DFT results

PET-OMat-S+D3(BJ) (machine-learned potential) predicts that Cd5S2SeTe2 (space group I-4m2) has a c44 of 19.73 GPa, a VRH Poisson's ratio of 0.367, a polycrystalline longitudinal elastic wave velocity v_l of 3.530 km/s, a speed of sound (shear waves, polycrystal) of 1.620 km/s and a Debye temperature from elastic constants of 175.9 K.
r²SCAN gives B19 TiPd (space group Pmma) a lattice parameter a of 4.561 angstrom, a b-axis length of 2.778 angstrom, a c of 4.875 angstrom, a density of 8.297 g/cc, an avg. NN distance r_NN of 2.722 angstrom and a d_min(Ti–first shell) of 2.722 angstrom. In the lab, it shows a = 4.55 Å (powder, X-ray diffraction, on the paper's own axes).
r2SCAN+D3(BJ) predicts that CuZnCl3 (space group Cmc2_1) has a theoretical E_g^dir of 1.769 eV.
HSE predicts that Ca2PdO4 (space group Cmmm) has a theoretical energy gap of 2.82 eV.
WC predicts that RbCsMgBrCl3 (space group I4mm) has a mean atomic volume of 30.9 A^3/atom.
GGA-PBEsol gives ZrHfN2 (space group Pmma) a Debye temperature from elastic constants of 573.5 K.
r²SCAN gives Ti3Mg5 (space group Pmmm) a theoretical energy gap of 0.00 eV.
PET-OMAD-S (machine-learned potential) gives NaBiSe2 (space group R3m) an isotropic shear modulus μ (Hill approximation) of 14.92 GPa, a VRH Young's modulus of 39.06 GPa, a c11 of 63.21 GPa, a c12 of 21.99 GPa, a c13 of 18.83 GPa and a c33 of 61.49 GPa.